DFT results

Crystal, Space group, Case, observed, Method, Remark, Result
Sr3NbRu2O9, "Cmmm, orthorhombic", +2% biaxial strain parallel to (001), -, PBE, -, longest distance from O to its first shell of neighbours 2.062 Å; strain normal to the (001) plane -1.342 %
NaAg3I4, "P-43m, cubic", -, -, PBEsol, -, mean electron effective mass 0.21 m_e
wurtzite CdTe, P63mc, -, -, PBE+D3(BJ), -, lowest optical phonon at the zone centre (negative if imaginary) 21.47 cm⁻¹
Sn5SiGe6, "P31m, trigonal", +1% biaxial strain parallel to (0001), -, HSEsol, "doubtful: the step to a band edge, which was taken from another method's bands, may not hold here", calculated band gap 0.00 eV
Ta3NbS8, -, "sheet, +2% biaxial strain in its plane", -, PET-MAD-S 1.6 (machine-learned potential), -, lowest optical phonon at the zone centre (negative if imaginary) 79.18 cm⁻¹
Zn2BiNbN4, Pm, "+1.5% biaxial strain in the (010) plane, other dimensions held", -, PET-OMAD-S (machine-learned potential), -, "energy relative to the unstrained cell 5.190 meV/atom; mean in-plane stress, positive in tension 4.102 GPa"
Ga2AlAs3, "P3m1, trigonal", +0.8% biaxial strain parallel to (0001), -, PBEsol, -, lattice constant a 4.055 Å; lattice constant c 9.809 Å; density 4.650 g/cm³; mean distance to the nearest neighbour 2.465 Å; shortest distance from Ga to its first shell of neighbours 2.462 Å; longest distance from Ga to its first shell of neighbours 2.479 Å
face-centered cubic Rh, -, at 10 GPa, Rh (Fm-3m) at ambient pressure: volume = 13.75 Å³/atom (diffraction), PBE, -, volume 13.6 Å³/atom
zincblende AlN, -, at 3 GPa, "AlN (F-43m): static permittivity = 8.07 (film, from the ellipsometric dielectric function)", PBE, -, static dielectric constant 8.5
InVSe4, "Pmn2_1, orthorhombic", -, -, PBE+D3(BJ), -, lattice constant a 3.465 Å; lattice constant b 6.736 Å; lattice constant c 11.29 Å; density 6.066 g/cm³; mean distance to the nearest neighbour 2.513 Å; shortest distance from V to its first shell of neighbours 2.402 Å
Sr2VMnO6, "P4/mmm, tetragonal", -, -, PBEsol, -, net magnetic moment 0.28 μB/atom
CaHf2W2S6, P4/mmm, -, -, PBEsol, -, volume 19.0 Å³/atom
AgI, Fm-3m, -, AgI (P6mm): volume = 34.45 Å³/atom (diffraction), LDA, -, volume 26.4 Å³/atom
Co9PtNi2, "P4/mmm, tetragonal", "+4.5% (001) biaxial strain, out-of-plane dimension fixed", -, PBEsol, doubtful, energy relative to the unstrained cell 62.21 meV/atom
rocksalt AgCl, -, +3% biaxial strain parallel to (110), -, PET-OMAD-S (machine-learned potential), -, "energy relative to the unstrained cell 4.328 meV/atom; mean in-plane stress, positive in tension 1.155 GPa"
GeSi5N8, "Pm, monoclinic", +1% uniaxial deformation along [010], -, PBE, -, "energy relative to the unstrained cell 1.591 meV/atom; uniaxial stress, positive in tension 4.537 GPa"